DFT results

| Compound | Space group | Case | Theory | Smallest direct quasiparticle gap from G0W0 on top of r2SCAN [eV] | r2SCAN-based G0W0 direct–fundamental gap difference [eV] | measured |
|---|---|---|---|---|---|---|
| wurtzite AlSb | P63mc | start: r²SCAN | G0W0@r2SCAN | 1.90 | 0.00 | AlSb (F-43m): smallest direct gap = 2.22 eV |